SrTaO3 [Pnma], neutral O vacancy, O-rich by DFT (r2SCAN) → defect formation energy 6.01 eV
In2Se3 [P31m] by r2SCAN+rVV10 → energy cost of exfoliation per unit area (ΔE_exf) 37.9 meV/Å², E_exf (no vdW term) 21.6 meV/Å²
PbHfS3 [R3c] by DFT (r2SCAN) → volume per atom 23.9 Å³ per atom [measured: PbHfS3 (Pnma): volume = 23.40 Å³/atom (diffraction)]
Tl3PbAl7S13 [R3c] by DFT (r2SCAN) → incompressibility 15 GPa
Sm3AlS6 [Cmc21] by hybrid DFT (HSE06) (remark: 4f levels left out) → calculated band gap 3.04 eV
SiC [Pnma] by DD-r2SCANH → calculated band gap 3.64 eV [measured: SiC (8H, P63mc): band gap = 2.86 eV (indirect, exciton gap)]
Zr4TaN5 [I4/mmm] by DFT (r2SCAN) → net magnetization 0.00 μ_B/atom
ScAlGeO5 (1 1 0) surface [Pbam] by DFT (r2SCAN) → VBM depth below vacuum 7.40 eV